| Crystal | Space group | Case | experiment | Functional | Remark | Result |
|---|---|---|---|---|---|---|
| K2MgCoH6 | P-3 | neutral H interstitial, 30-atom cell, from the pure elements | - | HSE06 | doubtful: it includes the strain energy of another functional's geometry | E_form -0.63 eV |
| YNbAsO | #129 | - | - | PBEsol | - | density of states within about 0.2 eV of the Fermi energy 0.521 states/eV per atom |
| NbSeTe | #160 | 2D form, 1L | - | r2SCAN+D3(BJ) | - | density of states within about 0.2 eV of the Fermi energy 0.991 states/eV per atom |
| ZnFePO₅ | #2 | neutral vacancy on the iron sublattice (VFe) (site 1 of 2), simulation box of 32 atoms | - | HISS | - | calculated max. energy gap near EF 2.256 eV; calculated ε(lowest unoccupied) − ε(highest occupied) 2.256 eV; net spin magnetisation per cell 4 μB; largest on-site spin moment 3.564 μB |
| PbVO₃Cl | #62 | - | band gap 2.25 eV (powder, diffuse reflectance) | HISS+SOC | - | calculated lowest direct band-gap energy E_dir 3.867 eV |
| Ta₂Nb₂SeS₁₁ | #6 | - | - | HSE06+D3(BJ) | doubtful: it includes the strain energy of another functional's geometry | E_form -1.01 eV per atom |
| tetragonal perovskite KNbO₃ | - | - | a = 3.997 Å (tetragonal perovskite) | r2SCAN | - | lattice parameter along the a axis 3.977 Å |
| Hf₂RuZn | #123 | - | - | r2SCAN | - | lattice parameter along the a axis 3.230 Å; unit-cell parameter c 6.638 Å; mass density 12.55 g/cm³; mean nearest-neighbor separation 2.811 Å; minimum interatomic distance 2.799 Å |